r2SCANh gives Li1 Na1 Se1 [#62] a volume of 19.4 Å³/atom. r²SCAN gives C1 Ce1 F1 O3 [#189] a volume of 12.2 Å³/atom. Measurements on C1 Ce1 F1 O3 (P-62c) find a volume of 12.07 Å³/atom (diffraction).